First-principles data

ordered AlP0.8As0.2 (I-4), at 1 GPa | GGA-PBEsol | calculated minimum direct band gap 1.795 eV
spinel CdSc2Se4 | HSE | calculated minimum direct band gap 1.396 eV
SnCuYS3 (Ama2) | HSE | calculated minimum direct band gap 2.336 eV
AlGa2InO6 (R-3), +1.5% biaxial strain in the (0001) plane, other dimensions held | DD-RSH-CAM | calculated minimum direct band gap 5.740 eV
GaInSTe (P-3m1) | HSE06+D3(BJ) | calculated minimum direct band gap 0.469 eV
SrInAgSe3 (Cmcm), on the lattice of SrYAgSe3 | HLE16 | calculated minimum direct band gap 0.681 eV
MgSeO4 (I-4), +0.75% biaxial strain in the (001) plane | HSE | calculated minimum direct band gap 6.294 eV
GaSrPO (P3m1), on the lattice of BaGaPO | GW (G0W0@r2SCAN) | calculated minimum direct band gap 2.596 eV
SnZnBeSiP4 (I-4) | HSE | calculated minimum direct band gap 2.021 eV
HgZn2CdSeTe3 (Cm), +1% biaxial strain in the (001) plane | sX-LDA | calculated minimum direct band gap 0.922 eV
InTl2Cs3O6 (C2/m) | HSE | calculated minimum direct band gap 2.559 eV
ferroelectric NbLiO3, +2.4% uniaxial strain along [0001], other dimensions held | GGA-PBEsol | calculated minimum direct band gap 3.495 eV; vs experiment: unstrained NbLiO3 (R3c): smallest direct gap 3.9 eV (single crystal, 298 K, direct transition)
SiO2 (R32), at 20 GPa | M11 | calculated minimum direct band gap 11.71 eV; vs experiment: SiO2 (P42/mnm) at ambient pressure: optical gap 8.75 eV (single crystal, 290 K, optical absorption threshold)
2H-SnS2 (P-3m1) | r2SCANh | calculated minimum direct band gap 2.847 eV; vs experiment: smallest direct gap 2.88 eV (CdI2 type, single crystal, forbidden direct transitions, optical absorption)
MgGeO3 (R32) | GW (G0W0@HSE06) | calculated minimum direct band gap 6.265 eV; vs experiment: MgGeO3 (Pbca): optical gap 5.68 eV (polycrystal, 295 K, diffuse reflectance)
NO2 (P-1) | rVV10 | calculated minimum direct band gap 2.268 eV
K2Rb3CsAs2 (P3m1), +1% uniaxial strain along [0001] | HSE | calculated minimum direct band gap 0.646 eV
AlSc4YN6 (P-3m1) | HSE | calculated minimum direct band gap 2.077 eV
Ag2Ba2S2Se (C2/m), +3% biaxial strain in the (001) plane, other dimensions held | GGA-PBEsol | calculated minimum direct band gap 1.115 eV
RbCs2PF6 (Fm-3m) | HSE12s+SOC | calculated minimum direct band gap 5.328 eV | m_h* (harmonic average over directions) 1.829 m0 | VRH shear modulus G 12.20 GPa | polycrystalline Young's modulus (Hill) 32.61 GPa | elastic stiffness c11 61.92 GPa | elastic stiffness c12 18.75 GPa
AlGaS2Se (Cm), +2.4% uniaxial strain along [010], other dimensions held | HSE | calculated minimum direct band gap 3.054 eV
Ca3PbF8 (Pm-3m), +1.6% biaxial strain in the (001) plane | B3PW91 | calculated minimum direct band gap 7.337 eV
ZnAsS3 (C2/m), +0.5% biaxial strain in the (001) plane | DD-r2SCANH | calculated minimum direct band gap 3.143 eV
chalcopyrite GaCuSe2, at 1 GPa | HSE | calculated minimum direct band gap 1.410 eV; vs experiment: GaCuSe2 (chalcopyrite, I-42d) at ambient pressure: band gap 1.7 eV